DFT results

CdSSeZn (space group P3m1) (4 GPa) was studied in PBEsol, where its lattice parameter a equals 3.919 angstrom, its c equals 6.630 angstrom, its density equals 5.439 g/cc, its average nearest-neighbour interatomic distance equals 2.387 angstrom, its shortest Cd–neighbor distance in the first coordination shell equals 2.455 angstrom and its maximum first-shell bond length around cadmium equals 2.536 angstrom.
O₆PbSrTi₂ (space group P4/mmm) (ε_biax = -3% in the (001) plane) was studied in r²SCAN, where its lattice parameter a equals 3.808 angstrom, its c equals 8.042 angstrom, its density equals 6.929 g/cc, its average nearest-neighbour interatomic distance equals 2.083 angstrom, its shortest Pb–neighbor distance in the first coordination shell equals 2.692 angstrom and its maximum first-shell bond length around lead equals 2.801 angstrom.
In experiments on unstrained CaH2O2 (P-3m1), a = 3.582, c = 4.904 Å and the density is 2.2 g/cm³ (relative density). CaH2O2 (space group P-3m1) (+1.5% biaxial strain in the (0001) plane) was studied in PBE+D3(BJ), where its lattice parameter a equals 3.642 angstrom, its c equals 4.717 angstrom, its density equals 2.271 g/cc, its average nearest-neighbour interatomic distance equals 1.256 angstrom and its strain component in the direction normal to (0001) equals -0.832 %.
Within rev-vdW-DF2, Sn2Si3C4Ge (space group R3m) (at 4.5 GPa) is found to have a lattice parameter a of 3.153 angstrom, a c of 49.35 angstrom, a density of 5.188 g/cc, an average nearest-neighbour interatomic distance of 2.005 angstrom, a shortest Sn–neighbor distance in the first coordination shell of 2.064 angstrom and a maximum first-shell bond length around tin of 2.256 angstrom.
Within PBE, AuAg9In2 (space group Cmmm) (+2.4% biaxial strain in the (001) plane) is found to have a lattice parameter a of 6.084 angstrom, a cell length b of 18.27 angstrom, a c of 4.039 angstrom, a density of 10.34 g/cc, an average nearest-neighbour interatomic distance of 2.940 angstrom and a shortest Au–neighbor distance in the first coordination shell of 2.918 angstrom.
HfZr (space group R3̄m) was studied in PBEsol, where its lattice parameter a equals 3.140 angstrom, its c equals 15.37 angstrom, its density equals 10.24 g/cc, its average nearest-neighbour interatomic distance equals 3.138 angstrom and its shortest interatomic distance involving Zr equals 3.138 angstrom.
Within PBE+D3(BJ), MoS₂Se₂W (space group P6̄m2) (ε_biax = -1.5% in the (0001) plane) is found to have a lattice parameter a of 3.163 angstrom, a c of 12.52 angstrom, a density of 7.683 g/cc, an average nearest-neighbour interatomic distance of 2.459 angstrom, a shortest Se–neighbor distance in the first coordination shell of 2.507 angstrom and a maximum first-shell bond length around selenium of 2.507 angstrom.
Within r²SCAN, GaIn₄Sb₅ (space group Imm2) is found to have a lattice parameter a of 4.578 angstrom, a cell length b of 22.89 angstrom, a c of 6.469 angstrom, a density of 5.574 g/cc, an average nearest-neighbour interatomic distance of 2.768 angstrom and a shortest Ga–neighbor distance in the first coordination shell of 2.667 angstrom.
Within r²SCAN, SiSn (space group Cm) is found to have a lattice parameter a of 14.04 angstrom, a cell length b of 4.208 angstrom, a c of 6.020 angstrom, a density of 4.538 g/cc, an average nearest-neighbour interatomic distance of 2.492 angstrom and a β angle of the conventional unit cell of 115.0 °.
Within PBE+D3(BJ), Mo₂S₃Se (space group P3m1) (ε_biax = -3% in the (0001) plane) is found to have a lattice parameter a of 3.083 angstrom, a c of 12.37 angstrom, a density of 5.985 g/cc, an average nearest-neighbour interatomic distance of 2.403 angstrom, a shortest Se–neighbor distance in the first coordination shell of 2.505 angstrom and a maximum first-shell bond length around selenium of 2.505 angstrom.
K2TaNbO6 (space group P4/mmm) was studied in PBEsol, where its lattice parameter a equals 3.980 angstrom, its c equals 7.960 angstrom, its density equals 5.901 g/cc and its average nearest-neighbour interatomic distance equals 2.153 angstrom.
Co₂RuSi₆ (space group Immm) (7.5 GPa) was studied in PBEsol, where its lattice parameter a equals 3.731 angstrom, its cell length b equals 5.545 angstrom, its c equals 11.11 angstrom, its density equals 5.600 g/cc, its average nearest-neighbour interatomic distance equals 2.291 angstrom and its shortest Ru–neighbor distance in the first coordination shell equals 2.401 angstrom.
Within LDA, C₃Nb₂SiTa₂ (space group R3m) (under uniaxial strain of -0.75% in the [0001] direction) is found to have a lattice parameter a of 3.112 angstrom, a c of 35.12 angstrom, a density of 10.35 g/cc, an average nearest-neighbour interatomic distance of 2.242 angstrom, a shortest Si–neighbor distance in the first coordination shell of 2.764 angstrom and a maximum first-shell bond length around silicon of 3.112 angstrom.
Within PBEsol, Al₂In₂N₆ScY (space group P3m1) (under uniaxial strain of +0.5% in the [0001] direction) is found to have a lattice parameter a of 3.173 angstrom, a c of 15.48 angstrom, a density of 6.168 g/cc, an average nearest-neighbour interatomic distance of 2.205 angstrom, a shortest Y–neighbor distance in the first coordination shell of 2.324 angstrom and a maximum first-shell bond length around yttrium of 2.331 angstrom.
Measurements on unstrained ZnS (4H, P63mc) find a = 3.814, c = 12.46 Å. Measurements on unstrained ZnS (wurtzite 2H, P63mc) find a density of 4.09 g/cm³ (X-ray density). 4H-ZnS (space group P63mc) (-1.5% biaxial strain in the (0001) plane) was studied in PBE, where its lattice parameter a equals 3.791 angstrom, its c equals 12.71 angstrom, its density equals 4.093 g/cc, its average nearest-neighbour interatomic distance equals 2.338 angstrom, its shortest Zn–neighbor distance in the first coordination shell equals 2.338 angstrom and its maximum first-shell bond length around zinc equals 2.356 angstrom.
Within PBE, Li₂S₄ScTa (space group P2/m) (under uniaxial strain of -1.5% in the [010] direction) is found to have a lattice parameter a of 6.154 angstrom, a cell length b of 3.443 angstrom, a c of 6.327 angstrom, a density of 4.559 g/cc, an average nearest-neighbour interatomic distance of 2.539 angstrom and a shortest Li–neighbor distance in the first coordination shell of 2.569 angstrom.
In experiments on unstrained GaSb (zincblende, F-43m), a = 6.096 Å (298 K) and the density is 5.614 g/cm³. zinc-blende GaSb (space group F4̄3m) (ε_biax = -1.5% in the (111) plane) was studied in PBE, where its lattice parameter a equals 6.167 angstrom, its density equals 5.424 g/cc, its average nearest-neighbour interatomic distance equals 2.665 angstrom, its shortest Ga–neighbor distance in the first coordination shell equals 2.665 angstrom, its maximum first-shell bond length around gallium equals 2.687 angstrom and its strain component in the direction normal to (111) equals 0.695 %.
Se₈SnTaTi₂ (space group P2/m) (2 GPa) was studied in r2SCAN+D3(BJ), where its lattice parameter a equals 6.395 angstrom, its cell length b equals 3.564 angstrom, its c equals 11.75 angstrom, its density equals 6.369 g/cc, its average nearest-neighbour interatomic distance equals 2.571 angstrom and its shortest Ta–neighbor distance in the first coordination shell equals 2.563 angstrom.
GeO₄Zr (space group I4̄m2) was studied in PBEsol, where its lattice parameter a equals 3.819 angstrom, its c equals 10.25 angstrom, its density equals 5.062 g/cc, its average nearest-neighbour interatomic distance equals 1.931 angstrom, its shortest O–neighbor distance in the first coordination shell equals 1.888 angstrom and its maximum first-shell bond length around oxygen equals 2.429 angstrom.
Ba₂O₆SnTi (space group P4/mmm) (5 GPa) was studied in PBEsol, where its lattice parameter a equals 4.021 angstrom, its c equals 8.004 angstrom, its density equals 6.892 g/cc and its average nearest-neighbour interatomic distance equals 2.141 angstrom.
Measurements on Cu (Fm-3m) find a = 3.61 Å (cubic) and a density of 8.93 g/cm³ (wire). Cu (space group Fm-3m) was studied in PBE, where its lattice parameter a equals 3.640 angstrom, its density equals 8.748 g/cc and its average nearest-neighbour interatomic distance equals 2.574 angstrom.
A sheet of Sb₂Se₃ was studied in PBEsol, where its lattice parameter a equals 3.972 angstrom, its cell length b equals 9.960 angstrom, its average nearest-neighbour interatomic distance equals 2.691 angstrom and its geometric thickness (center to center of the outermost atoms) equals 6.016 angstrom.
As measured, FeGeSc (P-62m) has a = 6.547 Å. FeGeSc (space group P6̄2m) (moments aligned ferromagnetically) was studied in PBE, where its lattice parameter a equals 6.482 angstrom, its c equals 3.968 angstrom, its density equals 5.985 g/cc and its average nearest-neighbour interatomic distance equals 2.583 angstrom.
Within PBEsol, CuGaInO₄ (space group R3m) (under uniaxial strain of +1% in the [0001] direction) is found to have a lattice parameter a of 3.369 angstrom, a c of 24.80 angstrom, a density of 6.378 g/cc, an average nearest-neighbour interatomic distance of 1.979 angstrom, a shortest In–neighbor distance in the first coordination shell of 2.177 angstrom and a maximum first-shell bond length around indium of 2.242 angstrom.
Experimentally, In2O3 (Ia-3) has a = 10.14 Å (cubic) and a density of 7.18 g/cm³ (bcc). bixbyite In₂O₃ (space group Ia3̄) was studied in PBE, where its lattice parameter a equals 10.27 angstrom, its density equals 6.809 g/cc, its average nearest-neighbour interatomic distance equals 2.165 angstrom and its shortest interatomic distance involving In equals 2.160 angstrom.
When AuCsTe (Pmma) is measured, a = 6.211, b = 5.327, c = 7.172 Å (diffraction, on the paper's own axes). AuCsTe (space group Pmma) (ε_biax = -2.4% in the (001) plane) was studied in PBEsol, where its lattice parameter a equals 5.781 angstrom, its cell length b equals 5.259 angstrom, its c equals 7.420 angstrom, its density equals 6.734 g/cc, its average nearest-neighbour interatomic distance equals 2.982 angstrom and its shortest Au–neighbor distance in the first coordination shell equals 2.620 angstrom.
Experimentally, unstrained In2P2Sr (hexagonal layered, P63/mmc) has a = 4.095, c = 17.812 Å (single crystal, quoted from earlier crystal growth work). Within PBEsol, In₂P₂Sr (space group P6₃/mmc) (under uniaxial strain of +3% in the [0001] direction) is found to have a lattice parameter a of 4.068 angstrom, a c of 18.28 angstrom, a density of 4.809 g/cc, an average nearest-neighbour interatomic distance of 2.714 angstrom, a shortest Sr–neighbor distance in the first coordination shell of 3.077 angstrom and a maximum first-shell bond length around strontium of 3.077 angstrom.
Within PBE, Co₆Mn₆Y (space group C2/m) is found to have a lattice parameter a of 11.78 angstrom, a cell length b of 4.716 angstrom, a c of 8.313 angstrom and a β angle of the conventional unit cell of 134.8 °.
O₄SiSn (space group P2₁) (ε_biax = -0.5% in the (010) plane) was studied in PBEsol, where its lattice parameter a equals 5.303 angstrom, its cell length b equals 4.243 angstrom, its c equals 7.768 angstrom, its density equals 4.005 g/cc, its average nearest-neighbour interatomic distance equals 1.744 angstrom and its shortest Si–neighbor distance in the first coordination shell equals 1.624 angstrom.
Within PBE, Nb₃P₄Ta (space group Pm) (under uniaxial strain of -0.5% in the [001] direction) is found to have a lattice parameter a of 6.390 angstrom, a cell length b of 3.346 angstrom, a c of 6.556 angstrom, a density of 7.041 g/cc, an average nearest-neighbour interatomic distance of 2.451 angstrom and a shortest Ta–neighbor distance in the first coordination shell of 2.395 angstrom.
Within PBE, Al₂AsSb (space group R3m) (ε_biax = -1% in the (112̄0) plane) is found to have a lattice parameter a of 4.202 angstrom, a c of 20.54 angstrom, a density of 3.944 g/cc, an average nearest-neighbour interatomic distance of 2.525 angstrom, a shortest Sb–neighbor distance in the first coordination shell of 2.618 angstrom and a maximum first-shell bond length around antimony of 2.664 angstrom.
Measurements on MnRh2Sn (Fm-3m) find a = 6.252 Å (L21, 298 K). Heusler MnRh₂Sn (space group Fm3̄m) was studied in PBE, where its lattice parameter a equals 6.292 angstrom, its density equals 10.12 g/cc and its average nearest-neighbour interatomic distance equals 2.724 angstrom.